{"formula": "tetragonal Al2NiRu", "sg": "P4/mmm", "case": "(110) surface, 10.5 Å thick", "xc": "DFT-LDA", "density of states within about 0.2 eV of the Fermi energy [states/eV per atom]": 0.520}
{"formula": "monoclinic ZrHf3O8", "sg": "P21", "xc": "SevenNet-l3i5 (machine-learned potential)", "bulk modulus B [GPa]": 214}
{"formula": "MgTiO3", "sg": "C2/m", "xc": "SevenNet-l3i5+D3(BJ) (machine-learned potential)", "remark": "without LO-TO splitting", "highest optical phonon frequency at Γ [cm-1]": 852, "experimental value": "MgTiO3 (R-3): highest zone-centre phonon 714 cm⁻¹ (powder, 293 K, Raman spectroscopy)"}
{"formula": "orthorhombic PdPtSi2", "sg": "Pmc21", "case": "(010) surface, 17.8 Å thick", "xc": "MACE-MPA-0 (machine-learned potential)", "surface energy per unit area [J m-2]": 1.7}
{"formula": "monoclinic HZO (HfZrO4)", "sg": "P21", "case": "(001) surface, 10.4 Å thick", "xc": "DFT (PBE)", "VBM depth below vacuum [eV]": 4.4}
{"formula": "CrSi2-type tantalum digermanide", "case": "(0001) surface, 6.7 Å thick", "xc": "DFT (PBEsol)", "surface energy per unit area [J m-2]": 2.1}
{"formula": "cubic Sn2Ir", "sg": "Fm-3m", "case": "(111) surface, 11.0 Å thick", "xc": "DFT-LDA", "work function φ [eV]": 4.5}
{"formula": "monoclinic AlGaInSbAs2", "sg": "Pm", "xc": "PET-OMat-S+D3(BJ) (machine-learned potential)", "cell volume per atom [Å3/atom]": 27}
{"formula": "monoclinic tantalum diarsenide (TaAs2)", "sg": "C2/m", "case": "Nb-for-Ta substitution (Nb_Ta), Nb doping level: 16.7%", "xc": "DFT (PBEsol)", "a-axis length [angstrom]": 9.335, "lattice parameter b [angstrom]": 3.378, "unit-cell parameter c [angstrom]": 7.756, "mean distance between the dopant and its 11 nearest neighbours [angstrom]": 2.840, "per-atom volume change ΔV/V0 [%]": 0.071}
{"formula": "orthorhombic In2ClBr", "sg": "Amm2", "case": "atomically thin sheet, 3 layers thick", "xc": "HSE06@PBE", "calculated Eg^dir [eV]": 1.980}
{"formula": "Sn2Ge2S3Te", "sg": "Pm", "case": "sheet, 1 layer", "xc": "DFT-LDA", "CBM effective mass [m_e]": 0.21}
{"formula": "Cu2Sb-type MnAlGe", "sg": "P4/nmm", "xc": "DFT-LDA", "density of states within about 0.2 eV of the Fermi energy [states/eV per atom]": 0.630, "degree of spin polarisation around EF [%]": -23.46, "largest on-site spin moment [μ_B]": 2.092, "experimental value": "ordered moment 1.4 μB (powder, for Mn, neutron diffraction)"}